Computed values

perovskite MnRbF$_3$ (Pm$\bar{3}$m, #221) (structure relaxed with r2SCAN+D3) was studied in HSE06 hybrid DFT (remark: on the structure from r²SCAN+D3), where its ion-clamped dielectric constant equals 2.27. Experimentally, it has an electronic permittivity of 2.09 (single crystal, infrared reflectivity at room temperature). Zr$_2$Nd$_2$O$_7$ (Fd$\bar{3}$m, #227) was studied in BEEF-vdW (remark: without LO-TO splitting), where its maximum zone-center phonon frequency (no LO-TO splitting) equals 724 cm⁻¹. CsGeB3O7 (Pna21) was studied in r²SCAN0, where its a-axis length equals 9.536 angstrom, its b-axis length equals 9.840 angstrom and its lattice parameter c equals 6.990 angstrom. In experiments on CsGeB3O7 (Pna21), a = 9.542, b = 9.823, c = 7.009 Å (293 K, diffraction, on the paper's own axes). Within rVV10, CeB$_6$ (Pm$\bar{3}$m, #221) is found to have an a-axis length of 4.122 angstrom. As measured, CeB6 (Pm-3m) has a = 4.141 Å (cubic hexaboride). Within MS2, hexagonal ReB$_2$ is found to have a formation energy of -0.34 eV/atom. Within r²SCANh, Li2SiO3 (Cmc21) is found to have a calculated band-gap energy of 7.03 eV. antifluorite Rb$_2$O was studied in BLYP, where its a-axis length equals 6.990 angstrom. Experiment gives it a = 6.742 Å (cubic). perovskite KCuF3 (I4/mcm) was studied in r²SCAN-L, where its spin contribution to the Cu magnetic moment equals 0.68 μ_B. Experimentally, it has an ordered moment of 0.48 μB (polytype a, for Cu). Within DFT (PBEsol), rhombohedral NiS is found to have a formation energy of -0.47 eV/atom. As measured, NiS (R3m) has a formation enthalpy of -82 kJ/mol (millerite, 298.15 K). Within SCAN, KYTe$_2$O$_6$ (Pnma, #62) is found to have a volume per atom of 17.4 Å^3/atom. In the lab, it shows a volume of 17.39 Å³/atom (298 K, diffraction). blythite (Mn$_5$Si$_3$O$_{12}$) was studied in r²SCAN+U, where its formation energy equals -2.51 eV/atom. NbCuCs$_2$Se$_4$ (Fddd, #70) was studied in rev-vdW-DF2, where its formation energy equals -1.00 eV/atom. tetragonal InTlSe$_2$ (I4/mcm, #140) was studied in revPBE+D3, where its bulk modulus B equals 30 GPa. Within HSE06 hybrid DFT, cubic ZrBaO$_3$ is found to have a formation energy of -3.43 eV/atom. In experiments on it, the formation enthalpy is -1780 kJ/mol, or -3.689 eV/atom (298 K, Barin's thermochemical tables). α-Al$_2$SrO$_4$ was studied in HSE06+D3, where its calculated band-gap energy equals 6.12 eV. Experimentally, it has an optical gap of 6.5 eV (onset of fundamental absorption in VUV spectra). Within HSEsol, L12 Fe3Pt (Pm-3m) is found to have a formation energy of -0.24 eV/atom. Within PBE+D3, Fe$_2$SrAs$_2$ (I4/mmm, #139) is found to have a volume per atom of 18.0 Å^3/atom. Measurements on it find a volume of 19.04 Å³/atom (diffraction). Within r²SCANh, niter (KNO$_3$) is found to have a low-frequency dielectric constant of 4.2. When it is measured, the static permittivity is 5 (293 K). Within r²SCAN+rVV10, A15 IrTi$_3$ (Pm$\bar{3}$n, #223) is found to have a volume per atom of 15.5 Å^3/atom. As measured, it has a volume of 15.64 Å³/atom (diffraction). Within r²SCAN+rVV10, cubic double perovskite TaYbBa$_2$O$_6$ is found to have a spin contribution to the Yb magnetic moment of 0.94 μ_B. LiN$_3$ (C2/m, #12) was studied in r²SCAN+rVV10, where its a-axis length equals 5.484 angstrom, its b-axis length equals 3.262 angstrom, its lattice parameter c equals 4.802 angstrom and its unit-cell angle β equals 104.15 deg. In experiments on LiN3 (C2/m), a = 5.627, b = 3.319, c = 4.979 Å (on the paper's own axes). Within vdW-DF-cx, MnHoO$_3$ (P6$_3$cm, #185) (remark: in its own antiferromagnetic order; 4f moments left out) is found to have a magnetic moment of 0.00 μB per atom. rock-salt SrS (Fm$\bar{3}$m, #225) was studied in r²SCANh, where its Γ-point TO mode frequency equals 186 cm⁻¹. In experiments on it, the zone-centre TO phonon is 194 cm⁻¹ (NaCl type). Fe$_2$As (P4/nmm, #129) was studied in r2SCAN meta-GGA, where its orientation-averaged shear modulus G equals 31.9 GPa, its E$_{iso}$ equals 87.6 GPa, its ν (polycrystalline) equals 0.372, its C11 equals 132 GPa, its C12 equals 85.6 GPa and its C13 equals 108 GPa.